First-principles data

Co2B (dicobalt boride) (I4/mcm), FM ordering | PBEsol+SOC | density of states within about 0.4 eV of the Fermi level: 1.075 states/eV per atom | largest spin moment on one atom: 0.914 μB | largest orbital moment on one atom, in size: 0.033 μB [measured: Co2B (tetragonal CuAl2-type, I4/mcm): ordered moment 0.8 μB (for Co)]
ZrPd6Ga (Amm2), +0.5% (001) biaxial strain | PBEsol | density of states within about 0.4 eV of the Fermi level: 0.494 states/eV per atom | energy relative to the unstrained cell: 0.727 meV/atom | mean in-plane stress, positive in tension: 1.512 GPa
LaTeO (Cmce) | r2SCAN+rVV10 | density of states within about 0.4 eV of the Fermi level: 0.172 states/eV per atom
InGaAl4P2As4 (C2/m) | vdW-DF-cx | density of states within about 0.4 eV of the Fermi level: 0.385 states/eV per atom
PuRu2Si2 (Fmmm) | r²SCAN (remark: not the ground state) | density of states within about 0.4 eV of the Fermi level: 0.699 states/eV per atom | largest spin moment on one atom: 4.938 μB
Ag2InSbSe4 (F222) | MS-B86bl | density of states within about 0.4 eV of the Fermi level: 0.262 states/eV per atom
SrMn2N3 (Cmcm), constrained to the BaMn2N3 lattice | LDA | density of states within about 0.4 eV of the Fermi level: 0.578 states/eV per atom
Rh3Ni3Ru2Al8 (P4/mmm) | HSEsol | density of states within about 0.4 eV of the Fermi level: 0.233 states/eV per atom
AuCu5Sn6 (C2/m), under +4.5% shear between [001] and [010] | PBEsol | density of states within about 0.4 eV of the Fermi level: 0.354 states/eV per atom | shear stress: 1.069 GPa
AuSnSb (P2_13), +3% (001) biaxial strain | HSE06 | density of states within about 0.4 eV of the Fermi level: 0.332 states/eV per atom
VNiPd (Pmmn), constrained to the NbNiPd lattice | WC | density of states within about 0.4 eV of the Fermi level: 1.048 states/eV per atom
Fe11Si (Cmmm), FM ordering | PBEsol+SOC | density of states within about 0.4 eV of the Fermi level: 0.911 states/eV per atom | largest spin moment on one atom: 2.319 μB | largest orbital moment on one atom, in size: 0.045 μB
MnRu4Pb3 (I4/mmm) | vdW-DF-C09 | density of states within about 0.4 eV of the Fermi level: 0.641 states/eV per atom | largest spin moment on one atom: 3.496 μB
NbSn2 (Fddd) | SOGGA11 | density of states within about 0.4 eV of the Fermi level: 0.534 states/eV per atom
Y4RuNi3 (I4/mmm), -0.75% biaxial strain in the (001) plane | r²SCAN | density of states within about 0.4 eV of the Fermi level: 0.584 states/eV per atom | energy relative to the unstrained cell: 1.124 meV/atom | mean in-plane stress, positive in tension: -1.237 GPa
Ba5Ga5Sn (P-6m2) | r²SCAN | density of states within about 0.4 eV of the Fermi level: 0.355 states/eV per atom